{"compound": "Co2 La9 Sn3", "space_group": "No. 164", "method": "PET-OMat-S (machine-learned potential)", "elastic stiffness constant C44 [GPa]": 18.50, "ν (Hill average)": 0.280, "longitudinal acoustic velocity (polycrystalline average) [km/s]": 3.149, "transverse wave speed c_T in a polycrystalline solid [km/s]": 1.742, "θ_D from the mean sound velocity [K]": 184.3}
{"compound": "Au1 Pd5", "space_group": "No. 12", "method": "HSE06 hybrid DFT", "E_form [eV per atom]": 0.0}
{"compound": "Ir5 Mn1 V2", "space_group": "No. 38", "method": "r2SCAN meta-GGA", "remark": "doubtful", "ρ_calc [g/cm3]": 16.85, "avg. NN distance r_NN [Å]": 2.655, "a [Å]": 4.347, "b lattice parameter [Å]": 5.447, "lattice constant c [Å]": 9.305, "average of the 12 shortest interatomic distances from the V site [Å]": 2.690}
{"compound": "CaPtGa6", "space_group": "P4/mmm", "system": "+0.5% biaxial strain in the (001) plane", "method": "DFT (PBEsol)", "atomic volume [Å³/atom]": 19}
{"compound": "C3 Cr2 Mo2", "space_group": "No. 12", "method": "SevenNet-l3i5 (machine-learned potential)", "remark": "without LO-TO splitting", "highest-frequency Γ mode without LO–TO splitting [cm^-1]": 710}
{"compound": "Lu1 Ni1 Pb1", "space_group": "No. 186", "system": "at 8 GPa", "method": "r2SCAN meta-GGA", "atomic volume [Å³/atom]": 19}
{"compound": "La2PdPtGe2N2", "space_group": "P-4m2", "method": "LAK", "remark": "doubtful: it includes the strain energy of another functional's geometry", "E_form [eV per atom]": -1.0}
{"compound": "B6 N1 P5", "space_group": "No. 25", "system": "+3% biaxial strain in the (001) plane", "method": "DD-RSH-CAM", "calculated bandgap energy [eV]": 1.5}
{"compound": "Ir5 V4 W1", "space_group": "No. 123", "method": "MACE-MPA-0 (machine-learned potential)", "remark": "without LO-TO splitting", "highest-frequency Γ mode without LO–TO splitting [cm^-1]": 260}
{"compound": "Cr1 Pb1 Rh2", "space_group": "No. 139", "system": "-1% biaxial strain in the (001) plane", "method": "DFT (PBEsol)", "net magnetization [Bohr magnetons per atom]": 0.0}
{"compound": "Fe1 V1", "space_group": "No. 74", "method": "PET-OMat-S (machine-learned potential)", "atomic volume [Å³/atom]": 12, "measured": "Fe1 V1 (Pm-3m): volume = 12.32 Å³/atom (diffraction)"}
{"compound": "Pb5 S1 Se2 Te2", "space_group": "No. 166", "system": "R-3m order with 29% unlike pairs", "method": "HSE06 hybrid DFT", "calculated bandgap energy [eV]": 0.9}
{"compound": "Co1 Fe1 Ti2", "space_group": "No. 123", "method": "DFT (PBEsol)", "E_form [eV per atom]": -0.4}
{"compound": "Cu1 Fe1 Ti3", "space_group": "No. 69", "method": "PET-OMat-S (machine-learned potential)", "lowest q = 0 optical phonon frequency ν_opt (minus sign if imaginary) [cm^-1]": 74.51}
{"compound": "Cd2 Se3 Sn2 Te1", "space_group": "No. 99", "method": "DFT-LDA", "remark": "doubtful: it includes the strain energy of another functional's geometry", "E_form [eV per atom]": -0.4}
{"compound": "Rh1 Ti2", "space_group": "No. 139", "system": "+3% uniaxial strain along [001]", "method": "DFT-LDA", "DOS near E_F (about ±0.2 eV) [states/eV per atom]": 0.487, "mean Fermi speed [10⁵ m/s]": 4.084}
{"compound": "Au6 Ba2 Pb1 Tl5", "space_group": "No. 6", "method": "AM05", "remark": "doubtful: it includes the strain energy of another functional's geometry", "E_form [eV per atom]": -0.3}
{"compound": "Se2 Te1 Zn3", "space_group": "No. 119", "system": "+3% uniaxial strain along [100]", "method": "LAK", "threshold energy for strong absorption (10 per micrometer) [eV]": 3.050, "optical reflectivity at a wavelength of 589 nm [%]": 22.80, "optical constant n at 589 nm": 2.816, "k at 589 nm": 0.168, "optical constant n at 193 nm": 1.794, "k at 193 nm": 2.028}
{"compound": "S1 Zn1", "space_group": "No. 194", "method": "HSE06@PBE", "calculated bandgap energy [eV]": 1.3, "measured": "S1 Zn1 (cubic, F-43m): band gap = 3.68 eV (298 K)"}
{"compound": "Ga1 In2 Se2 Te1", "space_group": "No. 8", "method": "DFT-LDA", "remark": "doubtful: it includes the strain energy of another functional's geometry", "E_form [eV per atom]": -0.4}
{"compound": "B4 Fe3 Mo1", "space_group": "No. 2", "method": "PBEsol+DMFT", "largest long-lived d-shell local moment in the paramagnetic state [μ_B]": 1.262, "max. instantaneous d moment [μ_B]": 2.081, "quasiparticle mass enhancement factor m*/m_b": 2.492}
{"compound": "Ir3 Nb2", "space_group": "No. 139", "method": "r2SCAN meta-GGA", "ρ_calc [g/cm3]": 15.72, "avg. NN distance r_NN [Å]": 2.683, "a [Å]": 3.341, "lattice constant c [Å]": 14.43, "average of the 14 shortest interatomic distances from the Ir site [Å]": 2.949}
{"compound": "Zr2PdSi2", "space_group": "Immm", "method": "LAK", "DOS near E_F (about ±0.2 eV) [states/eV per atom]": 0.538}
{"compound": "Al2 Ga3 P4 Sb1", "space_group": "No. 8", "method": "PET-OMat-S (machine-learned potential)", "E_form [eV per atom]": -0.4}